DFT results

- double perovskite NiMnIn2O6: HSE06 hybrid DFT largest local moment 2.69 μ_B, saturation magnetisation μ_0M_s 0.56 T; vs measured: ordered moment = 3 μB (for Mn, 1.5 K, neutron powder diffraction)